Relaxed structures from a DFT study of interstitial Li in SrBi2Ta2O9 (Cmc21)

They can include metastable forms and reference structures, such as a clean host or a free molecule. Learned potentials proposed many of the starting structures, and made any amorphous part.

A periodic cell (Bi16LiO72Sr8Ta16, charge +1), relaxed in r2SCAN with forces of up to 0.20 eV/Å left:
113
Lattice="0 0 -11.1166 0 11.1055 -5.5583 12.5713 -2.7764 0" pbc="T T T"
O 10.438 8.421 -15.531
O 1.709 8.382 -15.409
O 6.309 8.44 -15.117
O 8.619 4.538 -14.115
O -0.001 6.713 -14.094
O 3.959 7.334 -14.109
Ta 10.474 4.185 -14.014
Ta 2.112 6.965 -14.015
Sr 0.004 9.726 -14.003
Bi 5.071 9.573 -13.58
Bi 7.509 6.687 -13.487
O 10.458 2.688 -12.756
O 10.435 8.237 -12.756
O 2.085 5.482 -12.75
O 1.642 2.719 -12.642
O 10.868 5.493 -12.623
O 1.713 8.284 -12.625
O 6.232 2.599 -12.431
O 6.247 5.342 -12.311
O 6.293 8.244 -12.339
O 3.873 3.711 -11.445
O 8.609 1.022 -11.311
Ta 2.032 4.157 -11.25
O -0.001 4.419 -11.292
O 8.63 6.517 -11.312
O 12.561 7.18 -11.313
O 3.962 9.369 -11.287
Sr 12.56 -1.405 -11.203
Ta 10.451 1.381 -11.232
Sr 0.001 6.945 -11.226
Ta 10.49 6.942 -11.235
Ta 2.09 9.718 -11.237
Bi 7.571 -1.21 -10.753
Bi 5.061 1.514 -10.816
Bi 4.995 7.329 -10.753
Bi 7.782 4.396 -10.689
Li 5.199 4.546 -10.675
O 2.115 0.078 -9.957
O 10.447 2.872 -9.98
O 2.162 5.615 -9.964
O 10.444 8.414 -9.978
O 1.698 8.369 -9.861
O 10.872 0.059 -9.849
O 1.696 2.819 -9.849
O 10.883 5.607 -9.848
O 6.171 3.038 -9.728
O 6.295 0.108 -9.558
O 6.319 5.697 -9.626
O 6.311 8.487 -9.531
O 8.642 4.553 -8.575
O 12.558 -1.633 -8.519
O 8.63 -0.958 -8.53
Ta 2.115 1.41 -8.455
O 3.959 1.768 -8.504
O 0.006 6.691 -8.539
Ta 2.116 6.963 -8.455
O 3.954 7.374 -8.546
Ta 10.484 -1.371 -8.45
Sr 0.006 4.166 -8.432
Ta 10.519 4.181 -8.446
Sr 0.01 9.733 -8.429
Bi 7.615 1.166 -7.956
Bi 7.511 6.785 -7.988
Bi 4.988 3.945 -7.863
Bi 5.02 9.578 -7.93
O 2.106 -0.081 -7.185
O 10.463 2.688 -7.205
O 2.135 5.473 -7.194
O 10.457 8.241 -7.196
O 10.889 -0.055 -7.062
O 1.694 2.73 -7.069
O 10.879 5.495 -7.059
O 1.698 8.277 -7.069
O 6.307 -0.099 -6.782
O 6.316 2.661 -6.796
O 6.268 5.459 -6.777
O 6.293 8.242 -6.772
O 8.631 1.002 -5.815
O 3.95 3.764 -5.767
O 0.003 4.424 -5.751
O 8.616 6.558 -5.773
O 3.952 9.355 -5.772
Sr 0.005 1.383 -5.657
Ta 10.49 1.382 -5.677
Ta 2.092 4.16 -5.674
Ta 10.458 6.937 -5.672
Ta 2.095 9.716 -5.675
O -0.001 9.959 -5.739
Sr 0.011 6.95 -5.637
Bi 7.601 -1.19 -5.172
Bi 5.052 1.51 -5.219
Bi 7.566 4.361 -5.21
Bi 5.03 7.128 -5.191
O 2.076 0.073 -4.405
O 10.456 2.857 -4.415
O 2.126 5.633 -4.407
O 10.867 0.057 -4.293
O 1.685 2.834 -4.294
O 10.862 5.608 -4.29
O 6.32 2.857 -4.051
O 6.305 0.115 -4.002
O 6.266 5.637 -4.008
O 12.554 -1.637 -2.986
O 8.628 -1.013 -3.012
O 3.933 1.755 -3.035
Ta 10.48 -1.375 -2.891
Ta 2.083 1.409 -2.901
Sr 12.555 1.413 -2.885
Bi 5.029 3.939 -2.534
Bi 7.555 1.239 -2.435
O 2.108 -0.075 -1.63
O 10.866 -0.052 -1.502
O 6.31 -0.104 -1.209

A periodic cell (Bi16LiO72Sr8Ta16, charge +1), relaxed in r2SCAN with forces of up to 0.22 eV/Å left:
113
Lattice="0 0 -11.1166 0 11.1055 -5.5583 12.5713 -2.7764 0" pbc="T T T"
O 10.45 8.387 -15.514
O 1.705 8.371 -15.4
O 6.312 8.392 -15.119
O 8.634 4.508 -14.152
O 0.016 6.676 -14.087
O 3.954 7.302 -14.124
Ta 10.483 4.166 -14.01
Ta 2.099 6.939 -14.008
Sr 0.013 9.717 -14.004
Bi 7.533 6.697 -13.671
Bi 5.013 3.992 -13.527
Bi 5.079 9.45 -13.477
O 2.128 5.443 -12.755
O 10.46 2.684 -12.736
O 10.473 8.235 -12.739
O 1.701 2.698 -12.612
O 10.917 5.48 -12.632
O 1.713 8.251 -12.611
O 6.341 5.366 -12.422
O 6.263 2.655 -12.313
O 6.319 8.087 -12.318
O 8.696 6.463 -11.382
O 8.619 1.01 -11.311
O 3.953 3.767 -11.317
O 0.006 4.392 -11.293
O 3.951 9.283 -11.289
O 0.013 9.951 -11.303
Sr 0 1.371 -11.197
Ta 10.474 1.366 -11.224
Ta 2.103 4.139 -11.226
Sr 0.008 6.906 -11.21
Ta 10.53 6.911 -11.24
Ta 2.092 9.7 -11.225
Bi 7.545 -1.219 -10.752
Bi 7.507 4.28 -10.81
Li 7.333 7.359 -10.775
Bi 4.996 1.541 -10.75
Bi 4.772 7.144 -10.653
O 2.122 0.077 -9.965
O 2.142 5.639 -9.98
O 10.435 8.376 -9.959
O 10.467 2.837 -9.947
O 10.871 0.031 -9.843
O 1.705 2.821 -9.833
O 10.9 5.577 -9.839
O 1.692 8.368 -9.841
O 6.348 5.749 -9.691
O 6.262 0.085 -9.555
O 6.264 8.431 -9.611
O 6.277 2.853 -9.549
O 8.615 -1.014 -8.552
O 3.931 7.324 -8.561
O 0.003 1.137 -8.515
O 3.946 1.784 -8.528
O 8.611 4.53 -8.511
O 0.02 6.667 -8.512
Ta 10.458 -1.389 -8.45
Ta 2.095 1.39 -8.441
Sr 12.559 1.368 -8.428
Ta 10.448 4.175 -8.45
Ta 2.044 6.934 -8.429
Sr 0.002 9.72 -8.411
Bi 7.5 1.223 -8.029
Bi 4.977 3.94 -7.962
Bi 5.061 9.543 -7.987
Bi 7.561 6.713 -7.889
O 2.133 -0.114 -7.193
O 10.458 2.682 -7.18
O 2.131 5.436 -7.2
O 10.439 8.232 -7.186
O 10.849 -0.066 -7.057
O 1.691 2.697 -7.051
O 10.887 5.484 -7.064
O 1.701 8.254 -7.045
O 6.29 -0.101 -6.774
O 6.272 2.661 -6.78
O 6.251 5.423 -6.795
O 6.304 8.223 -6.775
O 3.946 3.749 -5.797
O 0.004 4.389 -5.753
O 8.624 6.522 -5.772
O 3.958 9.325 -5.765
Sr 12.568 -1.4 -5.65
O 8.612 1.023 -5.703
Ta 10.489 1.376 -5.672
Ta 2.09 4.137 -5.666
Ta 10.481 6.915 -5.669
O 12.569 7.177 -5.739
Ta 2.114 9.699 -5.665
Sr 12.569 4.147 -5.633
Bi 7.609 -0.994 -5.172
Bi 4.98 1.579 -5.176
Bi 7.522 4.276 -5.223
Bi 5.001 7.125 -5.206
O 2.109 0.071 -4.411
O 10.5 2.834 -4.396
O 2.126 5.62 -4.418
O 10.879 0.027 -4.296
O 1.7 2.817 -4.278
O 10.88 5.589 -4.286
O 6.268 0.139 -3.964
O 6.27 2.876 -3.994
O 6.251 5.622 -4.049
O 12.56 -1.644 -2.967
O 8.63 -0.964 -2.996
O 3.944 1.743 -3
Ta 10.476 -1.385 -2.887
Ta 2.096 1.387 -2.884
Sr -0.001 4.16 -2.861
Bi 7.55 1.238 -2.366
O 2.111 -0.109 -1.636
O 10.872 -0.067 -1.498
O 6.282 -0.103 -1.208

A periodic cell (Bi16LiO72Sr8Ta16, charge +1), relaxed in r2SCAN with forces of up to 0.17 eV/Å left:
113
Lattice="0 0 -11.1166 0 11.1055 -5.5583 12.5713 -2.7764 0" pbc="T T T"
O 10.489 8.411 -15.547
O 1.7 8.355 -15.404
O 6.294 8.411 -15.091
O 8.633 4.54 -14.132
O 0 6.668 -14.084
O 3.942 7.319 -14.08
Ta 10.469 4.137 -14.028
Ta 2.093 6.937 -14
Sr 0.019 9.719 -14.014
Bi 5.048 3.995 -13.525
Bi 7.521 6.78 -13.536
Bi 5.034 9.558 -13.524
O 10.435 2.639 -12.783
O 10.453 8.234 -12.761
O 2.115 5.451 -12.739
O 1.706 2.703 -12.617
O 10.888 5.453 -12.626
O 1.69 8.258 -12.617
O 6.308 2.682 -12.33
O 6.27 5.469 -12.323
O 6.295 8.234 -12.325
O 8.626 0.97 -11.315
O 12.563 1.61 -11.314
O 3.957 3.777 -11.311
O 8.651 6.519 -11.311
Ta 10.505 6.906 -11.309
O 3.961 9.325 -11.325
O 0.009 9.956 -11.329
Sr 0.021 1.363 -11.198
Ta 10.471 1.359 -11.243
Ta 2.112 4.135 -11.229
Sr 0.02 6.911 -11.2
Ta 2.113 9.692 -11.24
Bi 5.048 1.572 -10.757
Bi 5.007 7.124 -10.78
Bi 7.539 -1.212 -10.743
Bi 7.561 4.372 -10.727
O 10.446 2.871 -10.006
O 2.101 5.605 -9.953
O 2.107 0.059 -9.948
O 1.72 8.344 -9.852
O 10.405 8.313 -9.919
O 10.885 0.054 -9.837
O 1.707 2.805 -9.843
O 10.916 5.645 -9.814
O 6.275 0.089 -9.548
O 6.318 2.86 -9.532
O 6.226 5.641 -9.55
O 6.263 8.415 -9.525
O 8.627 -1.025 -8.579
O 8.695 4.665 -8.613
Li 9.919 6.81 -8.626
Ta 10.476 -1.368 -8.473
O 0.008 1.135 -8.51
O 3.96 1.758 -8.533
O 12.564 3.897 -8.507
Ta 10.508 4.118 -8.463
O 3.968 7.298 -8.537
Ta 2.112 1.39 -8.445
Sr 0.032 4.142 -8.425
Ta 2.136 6.932 -8.447
Sr 0.145 9.722 -8.424
Bi 7.526 1.217 -7.977
Bi 4.994 3.95 -7.969
Bi 7.32 6.819 -7.957
Bi 4.985 9.596 -7.961
O 10.397 8.153 -7.259
O 2.14 -0.104 -7.187
O 10.413 2.663 -7.2
O 2.126 5.441 -7.188
O 10.871 -0.074 -7.067
O 1.706 2.702 -7.055
O 10.854 5.518 -7.1
O 1.725 8.248 -7.058
O 6.275 -0.093 -6.768
O 6.299 2.68 -6.776
O 6.216 8.261 -6.751
O 6.188 5.464 -6.745
O 3.948 3.754 -5.764
O -0.001 4.39 -5.751
O 0.006 9.945 -5.755
O 8.625 0.966 -5.74
Ta 10.467 1.347 -5.677
Sr 0.017 1.366 -5.659
Ta 2.105 4.14 -5.666
O 8.611 6.556 -5.704
Sr 0.011 6.921 -5.658
Ta 10.456 6.904 -5.655
O 3.953 9.344 -5.741
Ta 2.101 9.696 -5.658
Bi 7.543 -1.206 -5.173
Bi 5.04 1.565 -5.192
Bi 7.529 4.368 -5.182
Bi 4.971 7.129 -5.141
O 2.096 0.042 -4.388
O 10.462 2.83 -4.422
O 2.123 5.616 -4.401
O 10.884 0.004 -4.301
O 1.699 2.804 -4.282
O 10.887 5.573 -4.299
O 6.264 0.083 -3.98
O 6.309 2.864 -3.986
O 6.25 5.643 -3.969
O 12.566 -1.655 -2.955
O 8.634 -1.001 -3.003
O 3.959 1.742 -2.985
Ta 10.481 -1.381 -2.899
Ta 2.117 1.397 -2.89
Sr 0.008 4.149 -2.867
Bi 7.535 1.22 -2.414
O 2.129 -0.103 -1.627
O 10.867 -0.108 -1.485
O 6.26 -0.088 -1.215

A periodic cell (Bi36LiO162Sr18Ta36, charge +1), relaxed in r2SCAN:
253
Lattice="12.5713 8.3291 0 12.5713 -8.3291 0 0 0 -16.6749" pbc="T T T"
Bi 7.542 -1.215 -16.3
Bi 17.601 -1.249 -16.284
Bi 5.024 1.558 -16.309
Bi 20.117 1.571 -16.297
Bi 7.547 4.308 -16.304
Bi 17.59 4.342 -16.303
O 10.446 -2.698 -15.528
O 14.683 -2.698 -15.531
O 2.109 0.077 -15.528
O 23.017 0.072 -15.532
O 10.459 2.855 -15.528
O 14.687 2.852 -15.528
O 10.864 -5.503 -15.406
O 14.27 -5.5 -15.405
O 10.875 0.054 -15.405
O 14.262 0.051 -15.401
O 10.871 5.604 -15.405
O 14.267 5.604 -15.406
O 6.297 -2.686 -15.111
O 18.853 -2.7 -15.115
O 6.265 0.088 -15.112
O 18.867 0.084 -15.122
O 6.295 2.86 -15.114
O 18.835 2.867 -15.111
O 12.565 -7.189 -14.093
O 12.566 -1.639 -14.091
O 8.618 -1.002 -14.121
O 16.518 -1.018 -14.122
O 3.947 1.771 -14.114
O 21.186 1.767 -14.123
O 12.569 3.917 -14.09
O 8.621 4.541 -14.118
O 16.518 4.547 -14.115
Ta 10.467 -6.931 -14.018
Ta 14.669 -6.93 -14.017
Sr 12.563 -4.161 -13.996
Ta 10.468 -1.378 -14.017
Ta 14.663 -1.382 -14.015
Sr 12.566 1.396 -13.986
Ta 10.471 4.172 -14.013
Ta 14.669 4.175 -14.013
Sr 12.571 6.948 -13.989
Bi 7.537 -4.337 -13.534
Bi 17.594 -4.35 -13.532
Bi 5.026 -1.563 -13.53
Bi 20.124 -1.571 -13.535
Bi 7.539 1.205 -13.528
Bi 17.598 1.207 -13.543
O 14.682 -2.864 -12.751
O 23.02 -0.086 -12.751
O 10.447 -2.859 -12.749
O 2.114 -0.084 -12.748
O 10.447 2.691 -12.748
O 14.684 2.69 -12.749
O 10.863 -5.614 -12.628
O 14.261 -5.613 -12.627
O 10.867 -0.059 -12.627
O 14.264 -0.062 -12.628
O 10.872 5.493 -12.627
O 14.267 5.494 -12.626
O 18.87 -0.101 -12.357
O 6.296 -2.873 -12.337
O 18.843 -2.873 -12.34
O 6.268 -0.097 -12.333
O 6.295 2.68 -12.337
O 18.838 2.676 -12.343
O 8.614 -4.561 -11.347
O 16.514 -4.554 -11.339
O 12.559 -3.93 -11.315
O 3.947 -1.781 -11.333
O 21.188 -1.781 -11.346
O 8.614 0.997 -11.337
O 16.514 0.984 -11.339
O 12.564 1.629 -11.314
O 12.567 7.18 -11.311
Sr 12.565 -6.955 -11.217
Ta 10.462 -4.181 -11.239
Ta 14.663 -4.183 -11.241
Sr 12.56 -1.406 -11.219
Ta 10.464 1.37 -11.239
Ta 14.668 1.369 -11.238
Sr 12.567 4.151 -11.215
Ta 10.466 6.924 -11.24
Ta 14.669 6.926 -11.238
Bi 7.547 -1.226 -10.76
Bi 17.601 -1.248 -10.802
Bi 5.02 1.556 -10.767
Bi 20.12 1.558 -10.792
Bi 7.544 4.325 -10.758
Bi 17.591 4.338 -10.759
O 10.433 -2.704 -9.969
O 14.66 -2.708 -9.971
O 2.114 0.073 -9.966
O 23.025 0.073 -9.97
O 10.456 2.846 -9.966
O 14.684 2.849 -9.969
O 10.867 -5.505 -9.85
O 10.865 0.046 -9.85
O 14.244 0.05 -9.853
O 14.262 5.602 -9.851
O 14.265 -5.507 -9.85
O 10.86 5.603 -9.849
O 6.3 -2.694 -9.563
O 18.832 -2.703 -9.565
O 6.261 0.076 -9.56
O 18.881 0.063 -9.615
O 6.3 2.849 -9.564
O 18.833 2.839 -9.573
O 8.614 -0.996 -8.57
O 16.492 -1.013 -8.604
O 3.949 1.769 -8.564
O 21.188 1.759 -8.563
O 8.614 4.52 -8.57
O 16.518 4.544 -8.566
O 12.57 -7.187 -8.53
Ta 10.468 -6.931 -8.464
Ta 14.67 -6.927 -8.462
O 12.548 -1.652 -8.544
Ta 10.459 -1.379 -8.462
Ta 14.646 -1.379 -8.468
Sr 12.549 1.405 -8.46
O 12.562 3.929 -8.538
Ta 10.466 4.175 -8.463
Ta 14.671 4.179 -8.465
Sr 12.566 -4.164 -8.448
Sr 12.566 6.947 -8.446
Bi 17.59 1.153 -8.095
Bi 17.603 -4.354 -7.989
Bi 20.107 -1.572 -8.006
Bi 5.053 -1.545 -8.02
Bi 7.535 1.217 -7.998
Bi 7.489 -4.424 -7.944
O 10.434 -2.86 -7.184
O 14.674 -2.853 -7.185
O 2.119 -0.077 -7.185
O 23.033 -0.081 -7.188
O 10.456 2.694 -7.186
O 14.644 2.705 -7.19
O 10.868 -5.611 -7.071
O 14.269 -5.605 -7.069
O 10.863 -0.055 -7.066
O 14.206 -0.061 -7.087
O 10.864 5.499 -7.068
O 14.277 5.504 -7.072
O 18.797 -0.188 -6.879
O 6.29 -2.864 -6.785
O 18.856 -2.899 -6.78
O 6.272 -0.09 -6.792
O 18.816 2.56 -6.756
O 6.304 2.679 -6.786
O 16.439 0.938 -5.889
O 8.635 -4.602 -5.755
O 16.523 -4.541 -5.782
O 12.56 -3.925 -5.753
O 21.186 -1.766 -5.782
O 8.605 1.011 -5.772
Sr 12.571 -6.95 -5.669
Ta 10.497 -4.17 -5.681
Ta 14.68 -4.177 -5.682
O 3.953 -1.763 -5.747
Sr 12.556 -1.404 -5.654
Ta 10.451 1.376 -5.681
Ta 14.599 1.372 -5.7
O 12.561 1.638 -5.741
Sr 12.566 4.166 -5.669
Ta 10.456 6.926 -5.685
Ta 14.648 6.936 -5.682
O 12.578 7.18 -5.749
Bi 17.626 -1.27 -5.259
Bi 7.565 -1.16 -5.19
Bi 5.041 1.575 -5.204
Bi 7.553 4.341 -5.203
Bi 17.561 4.545 -5.192
Bi 20.363 1.616 -5.128
Li 17.791 1.763 -5.121
O 10.446 -2.698 -4.411
O 14.678 -2.703 -4.406
O 2.107 0.078 -4.406
O 23.018 0.085 -4.417
O 14.72 2.837 -4.413
O 10.441 2.857 -4.41
O 10.883 -5.503 -4.291
O 14.266 -5.502 -4.29
O 14.255 0.048 -4.292
O 10.866 0.057 -4.292
O 10.875 5.608 -4.291
O 14.27 5.596 -4.298
O 18.745 0.247 -4.167
O 18.895 2.914 -4.07
O 18.873 -2.654 -4.013
O 6.294 -2.608 -3.977
O 6.287 0.136 -4.002
O 6.297 2.897 -4.004
O 12.566 -7.193 -2.975
O 12.555 -1.629 -2.971
O 8.623 -0.982 -3.006
O 16.516 -1.001 -2.95
O 3.956 1.777 -2.994
O 21.216 1.78 -3.025
O 12.579 3.911 -2.986
O 8.631 4.573 -2.975
O 16.513 4.592 -2.999
Ta 10.524 -6.934 -2.887
Ta 14.686 -6.923 -2.9
Sr 12.575 -4.145 -2.872
Ta 10.471 -1.375 -2.895
Ta 14.677 -1.372 -2.902
Sr 12.562 1.39 -2.873
Ta 10.481 4.177 -2.9
Ta 14.673 4.172 -2.902
Sr 12.581 6.94 -2.881
Bi 7.499 -4.327 -2.417
Bi 17.598 -4.336 -2.41
Bi 20.151 -1.606 -2.39
Bi 5.012 -1.52 -2.376
Bi 7.549 1.23 -2.412
Bi 17.554 1.158 -2.3
O 10.443 -2.859 -1.631
O 14.665 -2.86 -1.635
O 2.116 -0.082 -1.635
O 23.031 -0.087 -1.635
O 10.461 2.695 -1.631
O 14.703 2.692 -1.633
O 10.876 -5.612 -1.504
O 14.259 -5.614 -1.511
O 10.868 -0.054 -1.504
O 14.255 -0.055 -1.51
O 10.895 5.493 -1.511
O 14.264 5.492 -1.509
O 6.28 -2.858 -1.214
O 18.864 -2.891 -1.219
O 6.28 -0.077 -1.211
O 18.873 -0.123 -1.222
O 6.293 2.683 -1.217
O 18.827 2.683 -1.21
O 21.204 -1.794 -0.26
O 8.614 -4.557 -0.217
O 16.515 -4.546 -0.232
O 12.563 -3.927 -0.189
O 3.947 -1.763 -0.214
O 8.616 1.012 -0.21
O 16.51 0.981 -0.221
O 12.576 1.634 -0.195
O 12.57 7.186 -0.195
Sr 12.575 -6.948 -0.083
Ta 10.46 -4.176 -0.118
Ta 14.664 -4.176 -0.123
Sr 12.567 -1.406 -0.1
Ta 10.462 1.374 -0.117
Ta 14.644 1.372 -0.115
Sr 12.572 4.152 -0.092
Ta 10.484 6.922 -0.118
Ta 14.665 6.926 -0.12

A periodic cell (Bi16LiO72Sr8Ta16, charge +1), relaxed in r2SCAN with forces of up to 0.19 eV/Å left:
113
Lattice="0 0 -11.1166 0 11.1055 -5.5583 12.5713 -2.7764 0" pbc="T T T"
O 10.466 8.443 -15.578
O 1.698 8.363 -15.411
O 6.292 8.418 -15.097
O 12.561 3.908 -14.102
O 8.617 4.539 -14.125
O 3.935 7.324 -14.086
Ta 10.457 4.143 -14.039
Ta 2.086 6.946 -14.006
Sr 0.015 9.722 -14.022
Bi 5.036 3.994 -13.521
Bi 7.516 6.776 -13.537
Bi 5.034 9.564 -13.531
O 10.432 2.635 -12.808
O 10.426 8.222 -12.795
O 2.102 5.459 -12.748
O 1.692 2.712 -12.625
O 10.873 5.452 -12.624
O 1.682 8.268 -12.624
O 6.298 2.678 -12.335
O 6.261 5.474 -12.323
O 6.294 8.243 -12.329
O 8.622 0.981 -11.323
O 12.559 1.625 -11.32
O 3.944 3.779 -11.325
O 8.64 6.524 -11.294
Ta 10.492 6.917 -11.325
O 12.562 7.185 -11.333
O 3.952 9.337 -11.332
Sr 0.013 1.369 -11.204
Ta 10.467 1.373 -11.25
Ta 2.099 4.145 -11.235
Sr 0.009 6.926 -11.2
Ta 2.108 9.7 -11.245
Bi 5.036 1.568 -10.763
Bi 5.008 7.126 -10.781
Bi 7.538 -1.208 -10.745
Bi 7.55 4.365 -10.725
O 2.088 0.066 -9.953
O 10.443 2.9 -10.034
O 2.096 5.614 -9.96
O 10.392 8.349 -9.951
O 1.711 8.354 -9.858
O 10.876 0.078 -9.837
O 1.695 2.814 -9.849
O 10.882 5.67 -9.806
O 6.269 0.093 -9.554
O 6.3 2.858 -9.539
O 6.215 5.638 -9.549
O 6.265 8.42 -9.533
Li 9.922 6.904 -8.676
O 8.62 -1.005 -8.583
O 8.653 4.596 -8.598
O 12.562 -1.636 -8.521
Ta 10.47 -1.358 -8.483
O 3.947 1.756 -8.537
O 12.557 3.913 -8.519
Ta 10.487 4.135 -8.473
Ta 2.126 6.941 -8.455
O 3.959 7.301 -8.547
Ta 2.1 1.399 -8.45
Sr 0.024 4.158 -8.425
Sr 0.137 9.727 -8.425
Bi 7.523 1.227 -7.982
Bi 4.986 3.955 -7.979
Bi 4.989 9.595 -7.971
Bi 7.326 6.806 -7.947
O 10.407 8.157 -7.287
O 2.121 -0.093 -7.189
O 10.423 2.654 -7.23
O 2.114 5.45 -7.195
O 10.863 -0.077 -7.062
O 1.695 2.711 -7.062
O 10.831 5.515 -7.101
O 1.723 8.259 -7.064
O 6.27 -0.085 -6.774
O 6.291 2.688 -6.777
O 6.215 8.255 -6.76
O 6.178 5.461 -6.745
O 8.617 0.982 -5.75
O 12.562 1.627 -5.751
O 3.94 3.76 -5.77
O 12.563 7.17 -5.762
Sr 0.011 1.376 -5.66
Ta 10.461 1.362 -5.692
Ta 2.099 4.15 -5.671
Sr 12.57 4.16 -5.664
O 8.599 6.577 -5.742
Ta 10.446 6.918 -5.669
O 3.95 9.363 -5.749
Ta 2.099 9.704 -5.665
Bi 7.536 -1.203 -5.181
Bi 5.032 1.566 -5.198
Bi 7.516 4.356 -5.187
Bi 4.97 7.13 -5.141
O 10.443 2.865 -4.456
O 2.09 0.049 -4.392
O 2.122 5.624 -4.407
O 10.874 0.034 -4.296
O 1.694 2.813 -4.289
O 10.86 5.602 -4.295
O 6.258 0.089 -3.987
O 6.299 2.869 -3.996
O 6.246 5.649 -3.977
O 12.557 -1.645 -2.977
O 8.625 -0.993 -3.004
O 3.95 1.751 -2.987
Ta 10.478 -1.358 -2.91
Ta 2.107 1.406 -2.896
Sr 0.005 4.166 -2.874
Bi 7.532 1.22 -2.418
O 2.111 -0.089 -1.629
O 10.863 -0.102 -1.486
O 6.258 -0.088 -1.22

A periodic cell (Bi16LiO72Sr8Ta16, charge +1), relaxed in HSE06 with forces of up to 0.11 eV/Å left:
113
Lattice="0 0 -11.1166 0 11.1055 -5.5583 12.5713 -2.7764 0" pbc="T T T"
O 10.458 8.401 -15.522
O 1.69 8.372 -15.431
O 6.262 8.493 -15.125
O 12.568 3.937 -14.109
O 8.647 4.541 -14.134
O 3.924 7.333 -14.129
Ta 10.492 4.184 -14.016
Ta 2.089 6.964 -14.018
Sr 0.004 9.731 -14.014
Bi 5.019 3.921 -13.608
Bi 5.074 9.561 -13.522
Bi 7.496 6.666 -13.424
O 1.637 2.731 -12.663
O 10.483 2.707 -12.746
O 2.065 5.503 -12.742
O 10.455 8.257 -12.745
O 10.884 5.505 -12.645
O 1.694 8.295 -12.647
O 6.172 2.543 -12.453
O 6.242 8.192 -12.35
O 6.272 5.296 -12.323
O 3.858 3.734 -11.456
O 8.64 1.022 -11.331
Ta 2.024 4.161 -11.251
O 0.003 4.42 -11.306
O 8.661 6.505 -11.329
O 12.563 7.178 -11.326
O 3.933 9.348 -11.306
Sr 12.563 -1.405 -11.216
Ta 10.472 1.382 -11.235
Sr 0.002 6.941 -11.239
Ta 10.512 6.943 -11.237
Ta 2.075 9.717 -11.242
Bi 5.056 1.534 -10.752
Bi 7.572 -1.191 -10.689
Li 5.212 4.555 -10.665
Bi 4.989 7.34 -10.701
Bi 7.799 4.409 -10.63
O 2.091 0.06 -9.95
O 10.47 2.851 -9.968
O 2.138 5.601 -9.956
O 10.467 8.393 -9.969
O 10.889 0.049 -9.871
O 1.681 2.811 -9.872
O 10.897 5.595 -9.869
O 1.682 8.36 -9.882
O 6.141 3.077 -9.758
O 6.334 0.158 -9.57
O 6.372 5.732 -9.643
O 6.268 8.533 -9.543
O 8.661 -0.955 -8.554
O 8.676 4.555 -8.575
O 0.006 6.689 -8.551
O 3.921 7.378 -8.558
O 12.557 -1.635 -8.534
Ta 10.504 -1.373 -8.453
Ta 2.098 1.41 -8.461
O 3.925 1.771 -8.539
Ta 2.098 6.963 -8.457
Sr 0.007 4.168 -8.445
Ta 10.546 4.177 -8.442
Sr 0.01 9.736 -8.441
Bi 7.614 1.157 -7.896
Bi 7.501 6.771 -7.927
Bi 5.018 9.566 -7.862
Bi 4.994 3.936 -7.82
O 2.09 -0.063 -7.176
O 10.486 2.705 -7.192
O 2.11 5.493 -7.185
O 10.48 8.26 -7.186
O 10.904 -0.045 -7.083
O 1.678 2.74 -7.092
O 10.899 5.505 -7.08
O 1.677 8.287 -7.09
O 6.348 -0.148 -6.794
O 6.275 2.618 -6.812
O 6.3 5.416 -6.784
O 6.247 8.194 -6.778
O 8.663 0.997 -5.822
O 3.919 3.767 -5.795
O 0.004 4.422 -5.765
O 8.647 6.555 -5.795
O 12.57 7.186 -5.75
O 3.918 9.353 -5.792
Sr 0.007 1.377 -5.672
Ta 10.511 1.38 -5.674
Ta 2.071 4.16 -5.678
Ta 10.477 6.937 -5.675
Ta 2.072 9.718 -5.677
Sr 0.01 6.946 -5.648
Bi 5.06 1.524 -5.167
Bi 7.566 4.377 -5.154
Bi 7.602 -1.183 -5.108
Bi 5.024 7.142 -5.125
O 2.059 0.054 -4.399
O 10.478 2.837 -4.406
O 2.102 5.614 -4.4
O 10.889 0.046 -4.313
O 1.667 2.824 -4.318
O 10.877 5.599 -4.31
O 6.276 2.907 -4.063
O 6.351 0.166 -4.015
O 6.301 5.681 -4.013
O 3.902 1.76 -3.067
O 12.557 -1.638 -2.999
O 8.66 -1.011 -3.031
Ta 10.503 -1.376 -2.892
Ta 2.067 1.408 -2.905
Sr 12.558 1.417 -2.893
Bi 7.547 1.22 -2.37
O 2.087 -0.056 -1.625
O 10.883 -0.042 -1.524
O 6.346 -0.149 -1.211
